compound; symmetry; case; measured; theory; remark; result
orthorhombic CuGeO3; Pmma; -; a = 8.5, b = 2.93, c = 4.8 Å (diffraction, on the paper's own axes), density = 5.11 g/cm³; r2SCAN+D3(BJ); not the ground state; "lattice constant a 8.248 Å; lattice constant b 2.937 Å; lattice constant c 4.845 Å; density 5.212 g/cm³; mean distance to the nearest neighbour 1.788 Å; shortest distance from O to its first shell of neighbours 1.744 Å"
HfTi2S6; P-31m; -1% biaxial strain in the (0001) plane; -; r2SCAN+D3(BJ); -; "lattice constant a 5.974 Å; lattice constant c 5.783 Å; density 4.334 g/cm³; mean distance to the nearest neighbour 2.433 Å; shortest distance from S to its first shell of neighbours 2.424 Å; longest distance from S to its first shell of neighbours 2.506 Å"